Simulation summary

Q: What does r2SCAN give for barium orthostannate (space group Ama2)?
A: The cell volume per atom is 19 Å^3/atom.
When Ba2SnO4 (I4/mmm) is measured, the volume is 16.17 Å³/atom (diffraction).

Q: What does HSE06 give for neutral interstitial germanium in SrCuGe (space group P4/nmm) (24-atom cell, from the pure elements) (remark: doubtful: it includes the strain energy of another functional's geometry)?
A: The E<sub>f</sub> is 1.4 eV.

Q: What does r2SCAN give for a neutral hydrogen interstitial in RbBeCl<sub>3</sub> (space group C2/m) (30-atom cell, from the pure elements)?
A: The E<sub>f</sub> is 2.5 eV.

Task: estimate the PBEsol result for GdTlSe<sub>2</sub> (space group R-3m).
Answer: max. atomic spin moment m<sub>s</sub> 6.932 μB

Task: estimate the r2SCAN result for KCdSbCl<sub>6</sub> (space group P312) (remark: doubtful).
Answer: CBM effective mass 1.19 m_0

Q: What does mTASK give for CsRbAgAuSSe (space group P1) (remark: doubtful: the cells may differ in a second way, such as a distortion that only some of them made, so their differences needn't come from the stated change)?
A: The computed energy band gap is 3.3 eV.

Q: What does HISS give for the (010) facet of Ag<sub>2</sub>Te<sub>3</sub> (space group Immm) (4.3 Å film)?
A: The D(E) averaged from about 0.2 eV below to about 0.2 eV above E<sub>F</sub> is 0.250 states/eV per atom.

Task: estimate the HSE06 result for the (11-20) facet of Pb<sub>2</sub>CdSeTe<sub>2</sub> (space group P3m1) (4.4 Å film).
Answer: surface energy 0.1 J m⁻²